First-principles data

tetragonal Fe2GeMn4Si in P-4m2 was studied in GGA-PBEsol (remark: doubtful), where its volume equals 11 Å³ per atom.

Within r2SCAN+rVV10, rhombohedral sodium ruthenium bromide (Na2RuBr6) in R-3 is found to have a volume of 27 Å³ per atom.

rhombohedral BBrCd2ClO3Tl in R3 was studied in Hartree-Fock, where its volume equals 29 Å³ per atom.

Within r²SCAN, B19 AuTi martensite (+0.5% biaxial strain parallel to (001)) is found to have a volume of 17 Å³ per atom. As measured, unstrained AuTi (Pm-3m) has a volume of 17.23 Å³/atom (diffraction).

HfTaMo4 in Cmmm was studied in r2SCAN+SOC, where its volume equals 17 Å³ per atom.

Within GGA-PBEsol, monoclinic Br5Ca4P in C2/m is found to have a volume of 30 Å³ per atom.

Within PET-OMAD-S (machine-learned potential), orthorhombic Al4As4GaSb in Imm2 (under 6 GPa) is found to have a volume of 22 Å³ per atom.

Within r2SCAN+D3(BJ)-ATM, cubic barium aluminum tantalum oxide (Ba2AlTaO6) in Fm-3m is found to have a volume of 13 Å³ per atom.

Within r²SCAN, tetragonal Ag-Zn compound Ag2Zn in I4/mmm (+1.2% biaxial strain parallel to (100)) is found to have a volume of 16 Å³ per atom.

hexagonal Ca-Ni-Al compound CaNi3Al2 in P6/mmm (under 2 GPa) was studied in SevenNet-l3i5 (machine-learned potential), where its volume equals 15 Å³ per atom.

monoclinic HSe2Ta in Cm was studied in rVV10, where its volume equals 17 Å³ per atom.

CaVZnF6 in P312 (+2.4% biaxial strain in the (0001) plane) was studied in HSE, where its volume equals 14 Å³ per atom.

Within r²SCAN, TiCrSi4C6 in Pmm2 is found to have a volume of 11 Å³ per atom.

Within rVV10, PtBr3I in C2/m is found to have a volume of 29 Å³ per atom.

tetragonal silver copper aluminum telluride (AgCuAl2Te4) in I-4 was studied in r2SCAN+rVV10+SOC, where its volume equals 29 Å³ per atom.

orthorhombic Ge4Se3Te in Cmmm was studied in GGA-PBEsol, where its volume equals 23 Å³ per atom.

Within mBEEF, orthorhombic W-Ru-Ir-Co compound WRuIrCo in Pmmm is found to have a volume of 13 Å³ per atom.

monoclinic Cu2S2Se2SiZn in C2 was studied in r2SCAN+SOC, where its volume equals 19 Å³ per atom.

tetragonal AuCuLiPSe4 in I-4 was studied in MACE-MPA-0 (machine-learned potential), where its volume equals 23 Å³ per atom.

Within LDA, triclinic HTeTl in P-1 (+1.6% biaxial strain parallel to (100)) is found to have a volume of 27 Å³ per atom.

cubic Ce-Au-Al compound CeAu2Al in Fm-3m was studied in r²SCAN (remark: doubtful), where its volume equals 21 Å³ per atom.

hexagonal tantalum tungsten nitride (Ta2W3N5) in P-6m2 was studied in HSE, where its volume equals 10 Å³ per atom.

Within LDA, tetragonal magnesium zinc selenide (MgZnSe2) in P-4m2 (+1.5% biaxial strain parallel to (001)) is found to have a volume of 24 Å³ per atom.

Within GGA-PBEsol, monoclinic thallium lead sulfide (Tl2Pb2S3) in C2/m is found to have a volume of 27 Å³ per atom.